Simulation summary

Calculations on ScAlP2 (P3m1) with PBEsol yield a bulk modulus of 73 GPa.
With PBEsol, we obtain for geikielite (MgTiO3) (R-3) (at 5 GPa) a bulk modulus of 196 GPa. Experimentally, MgTiO3 (R-3) has a bulk modulus of 161 GPa (single crystal, high-pressure single-crystal X-ray diffraction).
With PET-OMat-S (machine-learned potential), we obtain for Zr2CB (P-3m1) a bulk modulus of 186 GPa.
Calculations on HfTaNbN3 (I4mm) with PBEsol yield a bulk modulus of 311 GPa.
With PET-OMat-S (machine-learned potential), we obtain for NiCuAl (P3m1) a bulk modulus of 134 GPa.
With PBEsol, we obtain for rock-salt CsI a bulk modulus of 10 GPa. As measured, CsI (Pm-3m) has a bulk modulus of 12.2 GPa.
With PBEsol, we obtain for orthorhombic CaCl2 (Pnnm) a bulk modulus of 20 GPa.
With PBEsol, we obtain for L10 AuCu (at 3 GPa) a bulk modulus of 187 GPa. When AuCu (alloy, Fm-3m) at ambient pressure is measured, the bulk modulus is 163 GPa ((C11+2C12)/3 from measured elastic constants).
Calculations on HfSiC2 (P-4m2) (+2% biaxial strain in the (001) plane) with PBEsol yield a bulk modulus of 161 GPa.
Calculations on Li6BiSb (Pmmn) (2 + 2 superlattice) with PBEsol yield a bulk modulus of 32 GPa.
Calculations on zinc-blende CdSe (F-43m) (-0.8% uniaxial strain along [001]) with PBEsol yield a bulk modulus of 52 GPa. Measurements on unstrained CdSe (wurtzite, P63mc) find a bulk modulus of 53 GPa.
With LDA, we obtain for Mg3PbS4 (Pm-3m) a bulk modulus of 75 GPa.
Calculations on zinc-blende BN with rev-vdW-DF2 yield a bulk modulus of 375 GPa. Experimentally, it has a bulk modulus of 369 GPa (cubic).
Calculations on ordered Mg0.5Zn0.5O (R3m) (+0.75% uniaxial strain along [11-20]) with PBEsol yield a bulk modulus of 132 GPa.
Calculations on TiNbMoRh (F-43m) with r²SCAN yield a bulk modulus of 216 GPa.
With PBEsol, we obtain for tetragonal GeO2 (+4.5% biaxial strain in the (100) plane) a bulk modulus of 186 GPa. Measurements on unstrained GeO2 (P42/mnm) find a bulk modulus of 247 GPa (powder, diamond-anvil X-ray diffraction).
With PBEsol, we obtain for ordered Cd0.75Zn0.25S (P-4m2) a bulk modulus of 65 GPa.
Calculations on MgAlSi (P4/nmm) with PET-OMAD-S (machine-learned potential) yield a bulk modulus of 60 GPa.
Calculations on O3-NaRhO2 (R-3m) with PBEsol yield a bulk modulus of 130 GPa.
Calculations on Hf2TaC2N (P-3m1) with PBEsol yield a bulk modulus of 288 GPa.
Calculations on MgCdSe2 (P3m1) with PBEsol yield a bulk modulus of 50 GPa.
Calculations on Ti2VC3 (I4/mmm) with PBEsol yield a bulk modulus of 286 GPa.
Calculations on ordered Sc0.5Al0.5N (P4/mmm) (+3.6% uniaxial strain along [110]) with PBEsol yield a bulk modulus of 206 GPa.
With PBEsol, we obtain for PbTiO3 (P4mm) (+0.75% biaxial strain in the (001) plane) a bulk modulus of 93 GPa. In experiments on unstrained PbTiO3 (tetragonal perovskite, P4mm), the bulk modulus is 85.7 GPa (X-ray diffraction).
With r²SCAN, we obtain for TiB2 (P6/mmm) (on the lattice of MgB2) a bulk modulus of 163 GPa. As measured, unstrained TiB2 (P6/mmm) has a bulk modulus of 250 GPa (single crystal, 300 K, rectangular parallelepiped resonance).
Calculations on alpha-Sn (Fd-3m) (+0.5% biaxial strain in the (001) plane) with PBEsol yield a bulk modulus of 41 GPa. Experiment gives unstrained Sn (α (diamond cubic), Fd-3m) a bulk modulus of 42.6 GPa.
With PBEsol, we obtain for cubic Mg2Sn (at 1.5 GPa) a bulk modulus of 50 GPa. Experiment gives Mg2Sn (Fm-3m) at ambient pressure a bulk modulus of 41.3 GPa (single crystal, from measured single-crystal elastic constants).
Calculations on alpha-GeTe (R3m) (at 3 GPa) with PET-OMAD-S (machine-learned potential) yield a bulk modulus of 54 GPa. Experiment gives GeTe (R3m) at ambient pressure a bulk modulus of 49.9 GPa.
With PBEsol, we obtain for ordered Al0.75In0.25 (Pm-3m) a bulk modulus of 65 GPa.
With PET-OMAD-S (machine-learned potential), we obtain for RuB2 (Fddd) a bulk modulus of 293 GPa. Experiment gives RuB2 (Pmmn) a bulk modulus of 281 GPa (X-ray diffraction under pressure).
With optB88-vdW, we obtain for vacancy-ordered double perovskite Cs2HfI6 a bulk modulus of 13 GPa.
With PBE, we obtain for Ta2NbB6 (R-3m) a bulk modulus of 300 GPa.